Formula	Symmetry	Theory	Volume per atom [Å³ per atom]	experiment
Li5NS	I41md	r2SCAN+rVV10	10.6	-
Ti4FeB6	Cmmm	DFT-r2SCAN	9.4	-
TmIr3B4	P63/m	DFT-PBE	11.3	-
hexagonal LuRu3Si2	P6/mmm	DFT-r2SCAN	15.7	-
Ba2CO2F4	C2/m	DFT-r2SCAN	19.2	-
triclinic BaCrSe3	P-1	r2SCAN+rVV10	27.3	-
antiperovskite Ti3AlN	-	DFT-r2SCAN	13.9	-
tetragonal BaRuSi	P4/nmm	r2SCAN+rVV10	28.7	-
Tl2ZrSnS4	C2/c	r2SCAN+rVV10	24.8	-
cubic YRh4Cd	F-43m	DFT-r2SCAN	16.9	-
Zr2Te3I	P63mc	r2SCAN+rVV10	31.1	-
cubic Ba2HfReO6	Fm-3m	DFT-r2SCAN	13.9	-
tetragonal NpTc2Si2	I4/mmm	DFT-r2SCAN	17.2	-
double perovskite La2MgGeO6	-	DFT-r2SCAN	11.7	-
Zr2FeOs3	R-3m	DFT-PBE	16.3	-
monoclinic Fe2CrF7	C2/m	r2SCAN+U	12.4	-
orthorhombic CrFe2AlGe2	Cmmm	DFT-r2SCAN	15.1	-
orthorhombic lithium sulphide	Pnma	r2SCANh	14.3	Li2S (Fm-3m): volume = 15.62 Å³/atom (diffraction)
tetragonal ordered Ge0.5Si0.5C	I-42d	HSEsol	10.9	-
tetragonal ordered KSr0.5Ca0.5Bi	P-4m2	DFT-PBE	44.2	-
cubic YCu6O8	Fm-3m	DFT-r2SCAN	13.1	-
rhombohedral Gd2ZrPt2	R-3	DFT-r2SCAN	23.4	-
monoclinic Ca2Mn3O8	C2/m	DFT-r2SCAN	11.4	volume = 11.53 Å³/atom (diffraction)
cubic KLiMgSi	F-43m	DFT-r2SCAN	21.2	-